Calculated properties

| Crystal | Symmetry | System | Method | Remark | Result | measured |
|---|---|---|---|---|---|---|
| rhombohedral Cd₄BeTe₅ (cadmium beryllium telluride) | R3m, No. 160 | - | r2SCAN | - | cell volume per atom 32.7 Å³/atom | - |
| orthorhombic Y₂Si₂CN₆ | Immm, No. 71 | - | PBEsol | doubtful | ⟨ε∞⟩ 5.718; n_avg (long-wavelength limit, mean over directions) 2.391 | - |
| orthorhombic ZrNbW₂N₄ (zirconium niobium tungsten nitride) | Pmm2, No. 25 | - | PET-OMat-S (machine-learned potential) | - | cell volume per atom 10.8 Å³/atom | - |
| Cs2KInCl6 | R-3 | - | MS2 | doubtful: it includes the strain energy of another functional's geometry | energy relative to the composition-weighted average of K₃InCl₆ and Cs₃InCl₆ in their R3̄ forms -26.50 meV/atom | - |
| monoclinic K₂AcSbSe₄ | P2/m, No. 10 | - | r2SCAN+SOC | - | cell volume per atom 32.1 Å³/atom | - |
| orthorhombic vanadium disilicide (VSi₂) | Fddd, No. 70 | -0.5% biaxial strain in the (100) plane | SevenNet-l3i5 (machine-learned potential) | without LO-TO splitting | highest optical phonon frequency at Γ 450 cm-1 | - |
| rhombohedral IGZO (InGaZnO₄) | R3m, No. 160 | -3% uniaxial strain along [11-20] | PET-OMat-S (machine-learned potential) | - | cell volume per atom 12.0 Å³/atom | - |
| C15 TiCo₂ | Fd3̄m, No. 227 | - | MEAM (force field) | - | cell volume per atom 12.2 Å³/atom | volume = 12.55 Å³/atom (diffraction) |
| trigonal PdNiIn₃ intermetallic | P3m1, No. 156 | - | r2SCAN+rVV10 | - | density of states within about 0.2 eV of the Fermi energy 0.293 states/eV per atom | - |
| rhombohedral Rb₄BeP₂ (rubidium beryllium phosphide) | R3̄m, No. 166 | - | PBEsol | - | harmonic average of the effective mass of holes over crystal directions 1.695 m_0; G_Hill 7.82 GPa; VRH Young's modulus 20.33 GPa; elastic stiffness constant C11 29.76 GPa; elastic stiffness constant C12 11.74 GPa; elastic stiffness constant C13 7.07 GPa | - |
| tetragonal Sr₂CuZnN (strontium copper zinc nitride) | P4/mmm, No. 123 | - | PBEsol | - | density of states within about 0.2 eV of the Fermi energy 0.717 states/eV per atom; G_Hill 27.69 GPa; VRH Young's modulus 71.59 GPa; elastic stiffness constant C11 104.8 GPa; elastic stiffness constant C12 18.46 GPa; elastic stiffness constant C13 31.06 GPa | - |
| tetragonal Ba₂HfZrN₄ (barium hafnium zirconium nitride) | I4̄, No. 82 | - | PBEsol | - | ⟨ε∞⟩ 6.765; n_avg (long-wavelength limit, mean over directions) 2.601; optical birefringence (extraordinary minus ordinary) -0.137 | - |
| trigonal arsenic selenide (As₂Se₃) | P3̄m1, No. 164 | - | rev-vdW-DF2 | without LO-TO splitting | highest optical phonon frequency at Γ 247 cm-1 | - |
| orthorhombic Pt₂SO | Fmmm, No. 69 | - | AM05 | - | density of states within about 0.4 eV of the Fermi energy 0.240 states/eV per atom | - |
| orthorhombic Nb₅Fe intermetallic | Cmmm, No. 65 | - | HSE06 | - | formation enthalpy 0.20 eV/atom | - |
| rhombohedral Tl₃VSeS₃ | R3m, No. 160 | - | r2SCAN | - | harmonic average of the effective mass of holes over crystal directions 0.898 m_0; highest Γ-point phonon frequency of the simulation cell 471.4 cm-1; energy relative to the composition-weighted average of Tl₃VS₄ and Tl₃VSe₄ in their I4̄3m forms -1.309 meV/atom | - |
| tetragonal Cs₂HfBr₅I | I4mm, No. 107 | +2% uniaxial strain along [110], other dimensions held | HSE06 | - | computed minimum direct energy gap 3.830 eV | - |
| cubic BaSrZn intermetallic | F4̄3m, No. 216 | - | AM05 | - | computed energy gap 0.00 eV | - |
| Zn3CdS4 | Amm2 | - | PBEsol | - | cell volume per atom 21.6 Å³/atom | - |
| orthorhombic BaSrHgP₂ (barium strontium mercury phosphide) | Cmc2₁, No. 36 | - | r2SCAN | - | lowest zone-centre optic mode frequency (negative when imaginary) 47.25 cm-1 | - |
| cuprite (copper(I) oxide) | - | +0.75% uniaxial strain along [111] | LDA+U | - | cell volume per atom 11.9 Å³/atom | unstrained Cu2O (Pn-3m): volume = 12.96 Å³/atom (diffraction) |
| orthorhombic BaRhO₂ (barium rhodium oxide) | Cmcm, No. 63 | - | HSE06 | doubtful: the run may have ended in a false, metastable or unconverged electronic or spin state | computed energy gap 0.00 eV | - |
| tetragonal bismuth tantalate (BiTaO₄) | I4₁/a, No. 88 | - | HSE06 | - | lowest zone-centre optic mode frequency (negative when imaginary) 51.46 cm-1 | - |
| cubic MgHfPd₂ intermetallic | Fm3̄m, No. 225 | +2% biaxial strain in the (111) plane | r2SCAN-L | - | cell volume per atom 17.5 Å³/atom | - |